Compound & Space group & System & Functional & Remark & Result & experimental value \\
\hline
delafossite CoPtO$_2$ & - & Cu substituting for Co, with 25% copper & PBE & - & density of states within about 0.4 eV of the Fermi level 0.446 states/eV per atom; spin polarisation near the Fermi level -20.19 %; largest spin moment on one atom 0.647 μB & - \\
Pt$_3$Ni$_6$TaTi$_2$ & Pmm2 & Cu substituting for Ni (site 6 of 6), with 8.33% copper & LDA & - & density of states within about 0.4 eV of the Fermi level 0.697 states/eV per atom & - \\
LaCrGe3 & P63/mmc & - & PBEsol & - & density of states within about 0.4 eV of the Fermi level 0.399 states/eV per atom; spin polarisation near the Fermi level -15.36 %; largest spin moment on one atom 1.396 μB & ordered moment = 1.25 μB (hexagonal BaNiO3-type, for Cr) \\
In$_2$BAs$_3$ & P3m1 & at a (0001) biaxial strain of +3%, indices referred to the ordered structure's axes & revPBE & - & density of states within about 0.4 eV of the Fermi level 0.071 states/eV per atom & - \\
AlTi$_2$N & P6$_3$/mmc & neutral N monovacancy, supercell size: 32 atoms & PBEsol & - & density of states within about 0.4 eV of the Fermi level 0.548 states/eV per atom & - \\
TaPtS3Te & - & sheet & revPBE & doubtful & density of states within about 0.4 eV of the Fermi level 0.428 states/eV per atom & - \\
SnNbS$_4$ & P$\bar{3}$m1 & - & LDA & - & density of states within about 0.4 eV of the Fermi level 0.302 states/eV per atom & - \\
NbSTe & P-6m2 & Bi substituting for S, 1 in 8 & vdW-DF2 & - & density of states within about 0.4 eV of the Fermi level 0.803 states/eV per atom & - \\
ordered LiMg$_{0.5}$Zn$_{0.5}$Ag$_2$ & R$\bar{3}$m & neutral Mg on the Li site, supercell size: 32 atoms & r²SCAN & - & density of states within about 0.4 eV of the Fermi level 0.278 states/eV per atom & - \\
ordered Hf$_{0.5}$Ti$_{0.5}$Si & Pmc2$_1$ & - & PBE & - & density of states within about 0.4 eV of the Fermi level 0.370 states/eV per atom & - \\
In$_7$Pt$_3$ & Im$\bar{3}$m & Ga substituting for In (7-fold site), with 3.57% gallium & optB88-vdW & - & density of states within about 0.4 eV of the Fermi level 0.276 states/eV per atom & - \\
NiCoSi$_4$ & R$\bar{3}$m & Cu substituting for Si (10-fold site), 1 out of 16 & LDA & - & density of states within about 0.4 eV of the Fermi level 0.318 states/eV per atom & - \\
ordered VS$_{1.5}$Se$_{0.5}$ & P3m1 & - & PBE+D3(BJ) & - & density of states within about 0.4 eV of the Fermi level 0.489 states/eV per atom; spin polarisation near the Fermi level -14.98 %; largest spin moment on one atom 0.731 μB & - \\
IrLaSi$_3$ & I4mm & neutral Si monovacancy (5-fold site), supercell size: 25 atoms & PBE & - & density of states within about 0.4 eV of the Fermi level 0.330 states/eV per atom & - \\
NiFe$_3$B$_2$ & Fmm2 & - & PBEsol & - & density of states within about 0.4 eV of the Fermi level 0.778 states/eV per atom; spin polarisation near the Fermi level -20.49 %; largest spin moment on one atom 1.974 μB & - \\
Al$_3$NiCoIr & P4mm & Ge substituting for Al (next to 6 Al, 4 Ir and 4 Ni), with 16.7% germanium & r²SCAN & - & density of states within about 0.4 eV of the Fermi level 0.288 states/eV per atom; spin polarisation near the Fermi level 1.89 %; net spin moment of the cell 1.729 μB; largest spin moment on one atom 0.877 μB & - \\